Calculations on V3O2F4 (Pmn21) with RPBE yield a net magnetic moment μ of 0.8 μB/atom.
With PBE0, we obtain for NaLa2FeO6 (R-3) a net magnetic moment μ of 0.3 μB/atom.
Calculations on CrFeCoSi (F-43m) (at 20 GPa) with DFT (PBE) yield a net magnetic moment μ of 0.6 μB/atom. In experiments on CrFeCoSi (alloy, Fm-3m) at ambient pressure, the saturation moment per atom is 0.705 μB (saturation magnetization).
Calculations on Co2Ir (I4/mmm) (on the lattice of Co2Cu) with DFT-LDA yield a net magnetic moment μ of 0.9 μB/atom.
With DFT (PBE), we obtain for Fe2Co2PdPtMnNi (R3m) (at 12 GPa) a net magnetic moment μ of 1.1 μB/atom.
Calculations on K5NiP2 (P63/mmc) with DFT (PBE) yield a net magnetic moment μ of 0.1 μB/atom.
With DFT (r2SCAN), we obtain for V2AlGaO6 (R3) a net magnetic moment μ of 0.4 μB/atom.
With DFT (PBE), we obtain for an isolated sheet of CrPCl (+3% uniaxial strain in its plane, at right angles to a shortest lattice vector) a net magnetic moment μ of 0.7 μB/atom.
With DFT (PBEsol), we obtain for beta-FeB (Pnma) (+2% biaxial strain in the (001) plane) a net magnetic moment μ of 0.6 μB/atom. In the lab, unstrained FeB (Pnma) shows a saturation moment per atom of 0.56 μB (extrapolated to 0 K).
With revPBE, we obtain for an isolated sheet of FeAlO2Cl2 (remark: not the ground state) a net magnetic moment μ of 0.8 μB/atom.
With DFT (r2SCAN), we obtain for Fe2Co7Mn (P3m1) a net magnetic moment μ of 2.1 μB/atom.
With DFT (PBE), we obtain for NaLiVO2 (Cm) a net magnetic moment μ of 0.0 μB/atom.